r2SCAN meta-GGA predicts that LiPd (P-6m2, hexagonal) has an average volume per atom of 13.7 Å^3/atom. Measurements on LiPd (P-6m2) find a volume of 13.85 Å³/atom (diffraction). DFT (PBE) gives GaCrSe3 (Fddd, orthorhombic) an average volume per atom of 22.2 Å^3/atom. As measured, GaCrSe3 (Pnma) has a volume of 23.41 Å³/atom (diffraction). r2SCAN+U+rVV10 predicts that Rb2NbVBr6 (P-3m1, trigonal) has an average volume per atom of 29.9 Å^3/atom. DFT (PBE) gives Ta2MnCo5B2 (P4/mbm) an average volume per atom of 11.0 Å^3/atom. r2SCAN meta-GGA predicts that LaIr3B2 (P6/mmm) (no spin) has an average volume per atom of 13.9 Å^3/atom. As measured, LaIr3B2 (P6/mmm) has a volume of 13.82 Å³/atom (diffraction). r2SCAN+U gives K2NiO3 (Cmcm, orthorhombic) an average volume per atom of 17.6 Å^3/atom. r2SCAN+rVV10 gives In2TiCl6 (Fm-3m) an average volume per atom of 25.2 Å^3/atom. DFT (PBE) gives Cs2SiTe3 (C2/m) an average volume per atom of 49.8 Å^3/atom. r2SCAN meta-GGA predicts that Li2CdO2 (Fdd2, orthorhombic) has an average volume per atom of 10.7 Å^3/atom. r2SCAN+rVV10 predicts that Sr2Cd2P2Te (R-3m, rhombohedral) has an average volume per atom of 27.1 Å^3/atom. r2SCAN meta-GGA gives EuBeSi2N4 (P-62c, hexagonal) an average volume per atom of 12.0 Å^3/atom. DFT (PBE) gives SrCaY2O5 (Cmcm, orthorhombic) an average volume per atom of 15.0 Å^3/atom. r2SCAN meta-GGA gives Ba2NiCoO6 (R-3m, rhombohedral) an average volume per atom of 12.6 Å^3/atom. DFT (PBE) predicts that β-NiGa has an average volume per atom of 12.4 Å^3/atom. Experimentally, it has a volume of 12.02 Å³/atom (diffraction). r2SCAN+U predicts that copper metavanadate (CuV2O6) (P2_1/c, monoclinic) has an average volume per atom of 12.6 Å^3/atom. DFT (PBE) gives LiCa2Sb (P6_3/mmc, hexagonal) an average volume per atom of 31.9 Å^3/atom.